Calculated properties

Crystal; Functional; Cell volume per atom [Å³/atom]; measured
9R-ZnS; GGA-PBEsol; 19.2; ZnS (4-layer polytype, P63mc): volume 19.81 Å³/atom (diffraction)